Calculated properties

formula, symmetry, method, calculated Eg [eV], measured
MoPoO₄(SeO₃), P3m1, r2SCAN+D4, 3.20, -
InHfTaN₄, Ima2, r2SCAN, 1.15, -
Pb₂SnI₂Cl₄, R3̄m, HSE06, 3.26, -
K₂AgNbO₄, Amm2, DD-r2SCANH with spin-orbit coupling, 4.09, -
Ga₂S₃, Imm2, DD-RSH-CAM with spin-orbit coupling, 3.15, Ga2S3 (Cc): band gap = 2.8 eV
Sn₂Ta₂O₇, Cc, r2SCAN, 1.78, -
CsBaBi, P6₃/mmc, HSE06, 0.86, -
Li₃LuI₆, C2/m, r2SCAN+rVV10, 2.60, -
Cs₂AgSb, Cmcm, HSE06, 1.74, -
chromatite (CaCrO₄), -, HSE06, 3.68, -
Bi₂NbO₄(AsO₄), I4̄, HSE06, 4.45, -
KLi2Cu3P2, R-3m, HSE06, 0.89, -
K3BP2, Immm, DD-r2SCANH, 3.16, -
NaCa₂Sn₂Bi, P4/mmm, r2SCAN, 0.00, -
Mo₄S₈I, P2/m, r2SCAN+rVV10, 0.00, -
K₂Ge₃O₇, P4̄2₁m, HSE06, 4.65, -
CuAuS, Cmcm, HSE06, 0.70, -
Cd2P3Cl, C2/c, DD-r2SCANH with spin-orbit coupling, 2.14, band gap = 1.87 eV (powder)
Rb₃VO₄, I4̄2m, r2SCAN, 4.09, -
CuAlSn2P4, I-4, HSE06, 1.51, -
Tl₂BiIBr₄, Pnma, r2SCAN+rVV10, 2.08, -
Cs2PdBr4, P4/mmm, HSE06, 2.82, -
TaO(AsO₄), P2₁2₁2₁, evGW0, 6.34, -
LiSb₃O₄Br₂, P1, r2SCAN, 2.79, -
Hg₃RhSe₂F₅, C2/m, r2SCAN+D4, 0.37, -
BaZnO₂, P3₁21, GW (G0W0@r2SCAN), 4.39, -
Ca₅Au₃, I4/mcm, r2SCAN, 0.00, -
CBrCl₃, R3m, HSE06, 4.41, -
Hg2CdBr6, C222, rev-vdW-DF2, 1.48, -
Ra2SrI6, Immm, DD-r2SCANH with spin-orbit coupling, 5.48, -
Ba₂SiTe₄, P2₁/m, G0W0 with spin-orbit coupling, 2.17, -
Li₃AgCr₂O₈, C2, HSE06, 2.77, -